{"formula": "Li3Cu7", "sg": "C2/m", "case": "on the lattice of Au3Cu7", "xc": "PBEsol", "D(E) averaged from about 0.2 eV below to about 0.2 eV above E_F [states/eV per atom]": 0.326}
{"formula": "Ca2CdTe3", "sg": "Immm", "xc": "r2SCAN", "m_h* (harmonic average over directions) [m₀]": 0.388, "Voigt–Reuss–Hill shear modulus [GPa]": 22.84, "VRH-averaged elastic modulus E [GPa]": 58.30, "polycrystalline Poisson's ratio ν (Hill average)": 0.276, "speed of sound (longitudinal, polycrystalline) [km/s]": 3.811}
{"formula": "ScNi2Ga", "sg": "Cmcm", "xc": "MACE-MPA-0 (machine-learned potential)", "V/N [A^3/atom]": 14.6, "measured": "ScNi2Ga (Fm-3m): volume = 13.67 Å³/atom (diffraction)"}
{"formula": "Ba3Mg3In2Ga", "sg": "P-62m", "case": "+3% biaxial strain in the (11-20) plane", "xc": "HSE06", "calculated bandgap [eV]": 0.00}
{"formula": "Sr3MoO6", "sg": "C2/m", "case": "at 5 GPa", "xc": "PBEsol", "V/N [A^3/atom]": 14.0}
{"formula": "Rb2Li2ZrS4", "sg": "P2", "case": "ordering with C222 symmetry, 100% of pairs unlike", "xc": "mBEEF", "calculated bandgap [eV]": 3.50}
{"formula": "SrPdCuAsSb", "sg": "P4/nmm", "xc": "MS-B86bl", "V/N [A^3/atom]": 21.0}
{"formula": "Ni5Cu", "sg": "P-6m2", "case": "(0001) in-plane biaxial strain of -0.75%", "xc": "vdW-DF2", "D(E) averaged from about 0.2 eV below to about 0.2 eV above E_F [states/eV per atom]": 1.605, "spin polarization near E_F [%]": -74.09, "maximum spin magnetic moment on a single atom [Bohr magnetons]": 0.570}
{"formula": "Zr2Ta2NbFe", "sg": "C2/m", "xc": "v2-sregTM", "optical reflectance for 589 nm light [%]": 65.81, "refractive index at a wavelength of 589 nm": 3.502, "extinction coefficient κ (λ = 589 nm)": 4.550, "refractive index at a wavelength of 193 nm": 1.280, "extinction coefficient κ (λ = 193 nm)": 2.542}
{"formula": "TiCu2", "sg": "Cmcm", "case": "-0.75% uniaxial deformation along [001]", "xc": "r2SCAN", "V/N [A^3/atom]": 13.0}
{"formula": "Cu2CdGeTe4", "sg": "P1", "xc": "AM05", "D(E) averaged from about 0.4 eV below to about 0.4 eV above E_F [states/eV per atom]": 0.353}
{"formula": "Pd5Ag4", "sg": "I4/mmm", "xc": "PET-OMat-S (machine-learned potential)", "elastic stiffness c44 [GPa]": 64.27, "polycrystalline Poisson's ratio ν (Hill average)": 0.352, "speed of sound (longitudinal, polycrystalline) [km/s]": 4.112, "shear sound speed (polycrystalline) [km/s]": 1.963, "Debye characteristic temperature from elastic data [K]": 259.2}
{"formula": "Ru6Cu2IrCo6", "sg": "Cm", "xc": "HSE06", "remark": "not the ground state", "D(E) averaged from about 0.4 eV below to about 0.4 eV above E_F [states/eV per atom]": 0.487, "spin polarization near E_F [%]": -19.45, "maximum spin magnetic moment on a single atom [Bohr magnetons]": 2.333}
{"formula": "PbHg2S3", "sg": "P3m1", "case": "lattice parameters set to PbCd2S3 values", "xc": "PBEsol", "electron effective mass m* [m₀]": 0.15}
{"formula": "MnFe11Ir4", "sg": "Pm-3m", "case": "(001) in-plane biaxial strain of -1.6%", "xc": "PBEsol+DMFT", "largest long-lived d-shell local moment in the paramagnetic state [Bohr magnetons]": 3.237, "max. instantaneous d moment [Bohr magnetons]": 3.497}
{"formula": "Au5Ag4Sb", "sg": "P3m1", "case": "under 16 GPa", "xc": "PBEsol+D3", "D(E) averaged from about 0.2 eV below to about 0.2 eV above E_F [states/eV per atom]": 0.262}